Simulation summary

At the r2SCAN+U level, Ti6VO12 (P-1) shows a shear elastic modulus of 84.1 GPa, an E-modulus of 222 GPa, a Poisson ratio (ν) of 0.32, a crystallographic density Dx of 4.54 g/cm3, a bulk modulus B of 204 GPa and an elastic anisotropy index Aᵁ of 0.78.
According to r2SCAN meta-GGA, TlAlGeS3 (P21/m) has an electron effective mass of 0.55 mₑ.
According to r2SCAN meta-GGA, Cs2KGa3F12 (R-3m) has a ΔE(VB1–VB2) of 0.00 eV.
According to r2SCAN+rVV10, TaTe2 (R-3m) has a mean atomic volume of 27.6 Å3/atom. When TaTe2 (C2/m) is measured, the volume is 26.32 Å³/atom (diffraction).
According to r2SCAN meta-GGA, Sc2ZrCu9 (R-3m) has a real part ε1 of the complex permittivity for 633 nm light of -7.6 and an absorptive part ε2 of the complex permittivity for 633 nm light of 15.
According to HSE06 hybrid DFT, SrCrPa2O8 (Cmmm) has a computed smallest valence-to-conduction band separation at the same k-point of 2.32 eV and a computed band gap including spin-orbit coupling of 2.33 eV.
At the r2SCAN+U+rVV10 shifted to the HSE06 gap level, Ca2PbCoCl8 (P2/m) shows a principal refractive index at 589 nm (38° from a) of 1.82, a refractive index at 589 nm at 37° to the c axis of 1.85 and a refractive index at 589 nm for light polarized along b of 1.89.
According to r2SCAN+rVV10, PdSBr3 (C2/c) has an energy above the convex hull of 75 meV/atom, an E_coh of 2.60 eV atom⁻¹ and a crystallographic density Dx of 4.44 g/cm3.
According to r2SCAN meta-GGA, Pr2Co7B3 (P6/mmm) has a distance between the nearest cobalt and boron atoms of 2.07 Å, a shortest Co–Co bond length of 2.45 Å and a distance between the nearest praseodymium and cobalt atoms of 2.91 Å.
At the r2SCAN meta-GGA level, ScWC2 (R-3m) shows a (ρλ)_max (worst transport axis) of 10.7 ×10⁻¹⁶ Ω m².
At the r2SCAN+rVV10 level, C32H28Cu2N4O12 (P-1) shows a mh* (19° from a) of 10 mₑ and an effective hole mass 19° away from the [1−11] direction of 36 mₑ.
At the r2SCAN+rVV10 level, AuIn5Te8 (C2) shows a bulk modulus B of 30 GPa.
At the r2SCAN+rVV10 level, HgZnTe2 (I-42d) shows a linear pressure coefficient of Eg of 75.1 meV/GPa, a computed hydrostatic deformation potential of the gap (dE_g/dlnV) of -3.58 eV, a computed V(∂Eg^dir/∂V) of -3.58 eV and a bulk modulus B of 47.7 GPa.
According to r2SCAN+rVV10, the 121Sb Mössbauer spectrum of RbMnSbCl6 (P312) has an isomer shift (IS) at the Sb site relative to InSb of -10.84 mm/s, a Sb quadrupole interaction eQV_zz of -0.11 mm/s, a main component Vzz of the EFG tensor at Sb of 0.26 ×10²¹ V/m² and an EFG asymmetry parameter η at the Sb site of 0.06.
According to r2SCAN+rVV10, Ba4BiAsBr2 (P2/m) has an electron effective mass of 0.45 mₑ.
At the r2SCAN meta-GGA level, PdAg14Au (Amm2) shows a DOS at EF with SOC of 0.30 per eV per atom.